Simulation summary

| formula | symmetry | system | method | remark | result | expt. |
|---|---|---|---|---|---|---|
| Hg3PbS4 | Pm-3m | - | PET-OMat-S (machine-learned potential) | - | cell volume per atom 23 A^3/atom | - |
| HfO2 | - | (001) thin film, ~10 Å thick | LDA | - | IP 6.2 eV | - |
| MnCl3 | P3212 | ultrathin sheet, 2L | rVV10 | not the ground state | largest local spin magnetic moment μ_spin 3.433 μB | - |
| Mn2CoNiP2 | P21/m | Fe substituting for Mn (site 1 of 2), 12.5% Fe | r2SCAN | - | near-Fermi-level density of states (DOS, window half-width ≈ 0.4 eV) 0.473 states/eV per atom; spin polarization ratio near the Fermi energy -28.50 %; net spin magnetic moment per cell 21.76 μB; largest local spin magnetic moment μ_spin 2.909 μB | - |
| CdAlInO4 | Imma | - | PBE | - | average nearest-neighbor distance around Al (CN = 6) 1.981 Å | - |
| ScAlO3 | R3 | Zr substituting for Sc (site 2 of 2), 1 in 8 | PBEsol | - | cell parameter a 5.166 Å | - |
| Ti2VC3(001) surface | Immm | film 13.5 angstroms in thickness | LDA | - | WF 3.5 eV | - |
| Fe3NiO4 | Pm-3m | - | PBE | - | net magnetic moment μ 1.7 μB/atom | - |
| In2TeS2 | Imm2 | - | PBE | - | ΔEf -0.4 eV atom⁻¹ | - |
| KNaAu2(110) surface | P4/mmm | film 8.0 angstroms in thickness | PBE | - | surface energy per unit area 0.2 J/m² | - |
| fcc Pt(001) surface | - | film 17.6 angstroms in thickness | RPBE | - | near-Fermi-level density of states (DOS, window half-width ≈ 0.2 eV) 1.845 states/eV per atom | - |
| MnFeNi | P3m1 | - | PBEsol | - | near-Fermi-level density of states (DOS, window half-width ≈ 0.2 eV) 1.277 states/eV per atom; Fermi-surface average of vF 2.806 10⁵ m/s; Voigt–Reuss–Hill shear modulus 146.4 GPa; Hill-averaged Young's modulus 374.3 GPa; second-order elastic constant C11 534.7 GPa; second-order elastic constant C12 196.4 GPa | MnFeNi (alloy, Fm-3m): shear modulus 76.1 GPa (293 K) |
| Al4Sb3As | P-43m | neutral As self-interstitial, calculated in a cell of 32 atoms | BLYP | doubtful: the moment doesn't fit the electron count, so bands are partly filled on this k-mesh | theoretical widest gap in the density of states around EF 0.739 eV; theoretical HOMO-LUMO gap 0.000 eV | - |
| Mg2Cd2ZnTe5 | Cm | neutral Cd vacancy defect (site 1 of 2), calculated in a cell of 30 atoms | PBEsol | doubtful: the moment doesn't fit the electron count, so bands are partly filled on this k-mesh | net spin magnetic moment per cell 0.725 μB; largest local spin magnetic moment μ_spin 0.096 μB | - |
| MgCd3HgTe5 | Imm2 | - | r²SCAN+D3(BJ)-ATM | - | theoretical widest gap in the density of states around EF 0.927 eV; theoretical HOMO-LUMO gap 0.927 eV | - |
| TiCrH | Amm2 | (010) surface, 6.4 Å film | PBE | doubtful | surface energy per unit area 2.0 J/m² | - |